rVV10 gives body-centered cubic elemental sodium (under biaxial strain of -0.5% in the (110) plane) an atomic volume of 34.6 Å3/atom. Measurements on unstrained Na (Im-3m) find a volume of 37.98 Å³/atom (78 K, diffraction). GGA-PBEsol predicts that B<sub>2</sub>PSb (space group P-4m2) (pressurized to 2 GPa) has an atomic volume of 14.3 Å3/atom.